DFT results

| compound | symmetry | method | result | lab value |
|---|---|---|---|---|
| La$_2$O$_2$Te | P$\bar{3}$m1 | r2SCAN meta-GGA | electronic contribution to the dielectric constant 5.88; lowest optical phonon frequency at Γ 99 1/cm; maximum phonon frequency ω$_{max}$ at Γ (with NAC) 529 1/cm | - |
| sodium nickel titanium oxide Na$_2$NiTiO$_4$ | Pbcm | HSE06, on the structure from r2SCAN+U | electronic contribution to the dielectric constant 3.83 | - |
| HgCdSi2As4 | I-4 | HSEsol | electronic contribution to the dielectric constant 12.06; lowest optical phonon frequency at Γ 41 1/cm; maximum phonon frequency ω$_{max}$ at Γ (with NAC) 413 1/cm | - |
| lambda-Ta$_2$O$_5$ | - | r2SCANh | electronic contribution to the dielectric constant 5.00; lowest optical phonon frequency at Γ 58 1/cm; maximum phonon frequency ω$_{max}$ at Γ (with NAC) 976 1/cm | Ta2O5 (phase not stated): electronic permittivity 4.84 (refractive index squared) |
| LiBa$_3$Nb$_2$O$_5$(BO$_3$)$_2$F | Amm2 | r2SCAN meta-GGA | electronic contribution to the dielectric constant 3.76; lowest optical phonon frequency at Γ 51 1/cm; maximum phonon frequency ω$_{max}$ at Γ (with NAC) 1415 1/cm; lowest IR-active phonon frequency 57 1/cm; Δn(0) 8.49 | - |
| ZnBe2N2 | R-3m | r2SCAN meta-GGA | electronic contribution to the dielectric constant 6.36; lowest optical phonon frequency at Γ 155 1/cm; maximum phonon frequency ω$_{max}$ at Γ (with NAC) 971 1/cm; mean polar phonon frequency 258 1/cm | - |
| radium lanthanum titanium oxide RaLa$_4$Ti$_4$O$_{15}$ | P$\bar{3}$c1 | r2SCAN meta-GGA | electronic contribution to the dielectric constant 5.60; lowest optical phonon frequency at Γ 43 1/cm; maximum phonon frequency ω$_{max}$ at Γ (with NAC) 750 1/cm; mean polar phonon frequency 96 1/cm | - |
| ilmenite-type NaNbO$_3$ | - | r2SCANh | electronic contribution to the dielectric constant 3.61; lowest optical phonon frequency at Γ 168 1/cm; maximum phonon frequency ω$_{max}$ at Γ (with NAC) 828 1/cm | - |
| magnesium titanium oxide Mg$_2$Ti$_3$O$_8$ | C2/m | r2SCANh | electronic contribution to the dielectric constant 4.33; lowest optical phonon frequency at Γ 107 1/cm; maximum phonon frequency ω$_{max}$ at Γ (with NAC) 792 1/cm | - |
| lead titanium oxide PbTi$_3$O$_7$ | Cm | HSE06 hybrid DFT | electronic contribution to the dielectric constant 5.50; lowest optical phonon frequency at Γ -16 1/cm; maximum phonon frequency ω$_{max}$ at Γ (with NAC) 863 1/cm | - |
| CdZnP4 | P41 | HSEsol | electronic contribution to the dielectric constant 8.44; lowest optical phonon frequency at Γ 48 1/cm; maximum phonon frequency ω$_{max}$ at Γ (with NAC) 495 1/cm | - |
| LaAcBe2O5 | Cc | r2SCAN meta-GGA | electronic contribution to the dielectric constant 4.12; lowest optical phonon frequency at Γ 66 1/cm; maximum phonon frequency ω$_{max}$ at Γ (with NAC) 904 1/cm; mean polar phonon frequency 91 1/cm | - |
| LaDyTi2O5S2 | Cmmm | r2SCAN meta-GGA | electronic contribution to the dielectric constant 6.22; lowest optical phonon frequency at Γ 60 1/cm; maximum phonon frequency ω$_{max}$ at Γ (with NAC) 1024 1/cm | - |
| lanthanum beryllium titanium sulfide La$_3$BeTiS$_7$ | P6$_3$ | HSE06, on the structure from r2SCAN+U | electronic contribution to the dielectric constant 6.46 | - |
| LiNbO3-type ZnTiO$_3$ | - | r2SCAN meta-GGA | electronic contribution to the dielectric constant 5.52; lowest optical phonon frequency at Γ 127 1/cm; maximum phonon frequency ω$_{max}$ at Γ (with NAC) 791 1/cm | - |
| HfO2 | C2/m | PBE0 | electronic contribution to the dielectric constant 3.91; lowest optical phonon frequency at Γ 69 1/cm; maximum phonon frequency ω$_{max}$ at Γ (with NAC) 797 1/cm | HfO2 (phase not stated): electronic permittivity 4 (refractive index squared) |
| Ba$_3$SrSc$_2$Ta$_2$O$_{12}$ | Pn$\bar{3}$m | HSEsol | electronic contribution to the dielectric constant 4.26; lowest optical phonon frequency at Γ 47 1/cm; maximum phonon frequency ω$_{max}$ at Γ (with NAC) 860 1/cm; lowest principal value of static ε$_r$ 45.3; mean polar phonon frequency 101 1/cm | - |
| lanthanum titanium oxide La$_{14}$Ti$_{12}$O$_{45}$ | P1 | r2SCANh | electronic contribution to the dielectric constant 5.20; lowest optical phonon frequency at Γ 17 1/cm; maximum phonon frequency ω$_{max}$ at Γ (with NAC) 813 1/cm | - |
| zinc titanium molybdenum oxide ZnTiMoO$_6$ | P2$_1$2$_1$2 | r2SCANh | electronic contribution to the dielectric constant 5.21; lowest optical phonon frequency at Γ 69 1/cm; maximum phonon frequency ω$_{max}$ at Γ (with NAC) 947 1/cm | - |
| MnGaV2O8 | P-1 | HSE06, on the structure from r2SCAN+U | electronic contribution to the dielectric constant 4.79 | - |
| calcium chromium vanadium oxide Ca$_4$CrV$_3$O$_{12}$ | P$\bar{1}$ | HSE06, on the structure from r2SCAN+U | electronic contribution to the dielectric constant 6.02 | - |
| ordered Sc$_{0.5}$Al$_{0.5}$N | Pna2$_1$ | r2SCAN meta-GGA | electronic contribution to the dielectric constant 5.36; lowest optical phonon frequency at Γ 164 1/cm; maximum phonon frequency ω$_{max}$ at Γ (with NAC) 843 1/cm | - |
| Na$_2$Zn$_2$SiS$_5$ | P2$_1$ | r2SCAN meta-GGA | electronic contribution to the dielectric constant 4.35; lowest optical phonon frequency at Γ 54 1/cm; maximum phonon frequency ω$_{max}$ at Γ (with NAC) 564 1/cm | - |
| n = 2 Ruddlesden–Popper Sr$_3$Ti$_2$O$_7$ | - | r2SCAN meta-GGA | electronic contribution to the dielectric constant 4.90; lowest optical phonon frequency at Γ 85 1/cm; maximum phonon frequency ω$_{max}$ at Γ (with NAC) 743 1/cm; lowest IR-active phonon frequency 93 1/cm; Δn(0) 8.22 | electronic permittivity 4.7 (powder, infrared reflectivity fit) |